Simulation summary

According to MACE-MPA-0 (machine-learned potential), niobium monophosphide (space group I4<sub>1</sub>md) ((001)-plane biaxial strain: +0.5%) has a volume per atom of 15.6 Å³ per atom.
At the PET-MAD-S 1.6 (machine-learned potential) level, InTa<sub>4</sub>Te<sub>4</sub>Se<sub>4</sub> (space group F-43m) shows a modulus of rigidity (Hill average) of 14.18 GPa, a VRH-averaged elastic modulus E of 39.05 GPa, an elastic tensor component C<sub>11</sub> of 66.25 GPa, an elastic tensor component C<sub>12</sub> of 46.38 GPa, an elastic tensor component C<sub>44</sub> of 17.99 GPa and a Poisson's ratio (Voigt–Reuss–Hill average) of 0.377.
At the PBE+U level, Sn<sub>2</sub>Ni<sub>4</sub>As<sub>2</sub>O<sub>13</sub> (space group Imm2) shows a largest local magnetic moment (spin contribution) of 1.790 Bohr magnetons.
At the DFT-PBE level, Ni<sub>2</sub>CaSe<sub>4</sub> (space group Fd-3m) (same cell size and shape as CaMn<sub>2</sub>Se<sub>4</sub>) shows an average nearest-neighbor distance of 2.618 Å and a ⟨d<sub>NN</sub>⟩ (Ni site, 6-fold coordination) of 2.575 Å.
At the DFT-PBE level, VNbCN (space group Pmm2) shows a ΔH<sub>f</sub> of -0.63 eV/atom.
According to DFT-PBE, MgZn2O3 (space group Cm) has a conduction-band effective mass of 0.22 m0.
At the HSEsol level, Ta<sub>2</sub>AgLaO<sub>7</sub> (space group I-4m2) shows a calculated minimum direct energy gap of 2.652 eV.
At the DFT (LDA) level, MnMg2In (space group Fm-3m) shows a volume per atom of 19.1 Å³ per atom.
At the DFT-PBEsol level, NbHf<sub>2</sub>ZrSi<sub>4</sub> (space group Pmmm) shows a ΔH<sub>f</sub> of -0.52 eV/atom.
According to PBEsol+D3(BJ), ZnCa<sub>2</sub>N<sub>2</sub> (space group I4/mmm) has a bulk modulus B of 102 GPa.
Experimentally, unstrained AlAs (F-43m) has a volume of 22.67 Å³/atom (diffraction). According to WC, aluminium arsenide ((001)-plane biaxial strain: +1%) has a volume per atom of 23.2 Å³ per atom.
According to DFT-PBE, LiScN2O7 (space group C2) has a volumetric mass density of 2.823 g/cc, an average nearest-neighbor distance of 1.482 Å, an a of 6.690 Å, a unit cell dimension b of 8.057 Å, a lattice constant c of 4.288 Å and a β (conventional cell) of 102.4 °.